r2SCANh gives a neutral N-site vacancy (V_N) in osbornite (TiN) a change of the net moment by a vacancy of 0.00 μB.

r2SCAN gives RbWOBr4 (C2/m) a shear modulus of 14 GPa and a Young's modulus of 34 GPa.

r2SCAN gives the (2 1 3) facet of TaIr₂Zn (I4/mmm) a work function of 4.71 eV.

r2SCAN predicts that BaAl2Si2 (I4/mmm) has a volume of 23.0 Å³/atom. When BaAl2Si2 (Pnma) is measured, the volume is 23.16 Å³/atom (298 K, diffraction).